First-principles data

Formula, Space group, System, Method, Remark, Result, measured
orthorhombic CsPbBr3, -, -2.4% [100] uniaxial strain, r2SCAN, -, unit-cell parameter a 9.615 angstrom; b-axis lattice constant 4.655 angstrom; unit-cell edge length c 17.05 angstrom; crystallographic density Dx 5.046 g/cm3; average distance from each atom to its closest neighbor 3.110 angstrom; smallest first-neighbour distance of lead 2.863 angstrom, "CsPbBr3 (perovskite, Pnma): a = 5.874 Å (on the paper's own axes); unstrained CsPbBr3 (orthorhombic, Pnma): density = 4.87 g/cm³ (300 K)"
tetragonal Cu2AuIn, "P4/mmm, no. 123", -, r2SCAN, -, "elastic stiffness coefficient c13 122.9 GPa; elastic stiffness coefficient c33 140.1 GPa; elastic stiffness coefficient c44 62.73 GPa; VRH Poisson's ratio 0.378; speed of sound (longitudinal, polycrystalline) 3.863 km/s; isotropic aggregate VS 1.711 km/s", -
B1 InP, -, -, r2SCAN-L, -, atomic volume 21 Å3/atom, InP (F-43m): volume = 25.41 Å³/atom (diffraction)
tetragonal Mg2SnGeAs4, "I-4, no. 82", -, mTASK, -, computed E_gap 2.0 eV, -
trigonal Pb2SnSTe2, "P3m1, no. 156", -, HSE06, -, computed minimum direct band gap 0.792 eV; hole effective mass (harmonic mean over directions) 0.157 m_e, -
rhombohedral LiTaSe3, "R3c, no. 161", -, r2SCAN, without LO-TO splitting, highest-frequency Γ mode without LO–TO splitting 297 cm^-1, -
Ga2Al3PAs4, R3m, -, TASK, -, hole effective mass (harmonic mean over directions) 0.260 m_e, -
orthorhombic Sc4Zn3AgSn4, "Imm2, no. 44", -, r2SCAN, -, ΔEf -0.5 eV per atom, -
L10 PtMn, -, +0.8% [001] uniaxial strain, PBEsol, -, strain energy per atom 0.461 meV atom⁻¹; applied uniaxial stress (σ > 0 for tension) 1.415 GPa, -
BaLaAgS3, Cmcm, +3% uniaxial strain along [001], HSE06, -, computed E_gap 2.7 eV, -
LuGaNb2O8, Cm, -, vdW-DF-cx, doubtful: it includes the strain energy of another functional's geometry, alloy formation enthalpy from the C2/m parent compounds GaNbO4 and LuNbO4 37.82 meV atom⁻¹, -
tetragonal SnCl4, "I-42m, no. 121", -, PBEsol0, -, computed minimum direct band gap 5.723 eV, -
trigonal ordered Si0.4375Ge0.5625, "P3m1, no. 156", +1.6% [0001] uniaxial strain, LDA, -, strain energy per atom 3.125 meV atom⁻¹; applied uniaxial stress (σ > 0 for tension) 2.993 GPa, -
MgAl, P4/mmm, -, AM05, -, lowest zone-center optical phonon frequency (negative if imaginary) 210.7 cm^-1, -
tetragonal SrZrPd2, "P4/mmm, no. 123", -, rev-vdW-DF2, -, ΔEf -0.6 eV per atom, -
cubic MgRuCuSi, "F-43m, no. 216", -, LDA, -, electronic DOS in a window of about ±0.2 eV centered on the Fermi energy 0.436 states/eV per atom; avg. Fermi velocity vF 6.356 10⁵ m/s, -
rhombohedral LaBi4AgS8, "R3m, no. 160", using the LaIn4AgS8 cell parameters, PBEsol, without LO-TO splitting, highest-frequency Γ mode without LO–TO splitting 368 cm^-1, -
Mo6GeSi, Pm-3, -, PET-MAD-S 1.6 (machine-learned potential), -, ΔEf -0.2 eV per atom, -
orthorhombic ScRhNiIn, "Imm2, no. 44", -, PBEsol, -, electronic DOS in a window of about ±0.4 eV centered on the Fermi energy 0.633 states/eV per atom, -
fluorite-type PtSn2, Fm-3m, +2.4% biaxial strain in the (110) plane, PET-OMAD-S (machine-learned potential), without LO-TO splitting, highest-frequency Γ mode without LO–TO splitting 144 cm^-1, -
monoclinic Li4Sr3Sn2N6, "C2/m, no. 12", -, LAK, -, effective mass of electrons 0.29 m_e, -
Pt2Te, P63/mmc, +4.5% uniaxial strain along [1-100], CHGNet 0.3.0 (machine-learned potential), -, strain energy per atom 5.913 meV atom⁻¹; applied uniaxial stress (σ > 0 for tension) 1.994 GPa, -
PbSn3Te2Se2, Cmmm, -, LDA, -, "G_VRH 32.86 GPa; VRH-averaged elastic modulus E 81.82 GPa; largest normal-mode wavenumber at the simulation cell's Brillouin-zone center 137.7 cm^-1; VRH Poisson's ratio 0.245; speed of sound (longitudinal, polycrystalline) 3.704 km/s; isotropic aggregate VS 2.153 km/s", -
SrCuSn, P63/mmc, on the lattice of SrCuGe, HSE06, -, electronic DOS in a window of about ±0.2 eV centered on the Fermi energy 0.371 states/eV per atom, -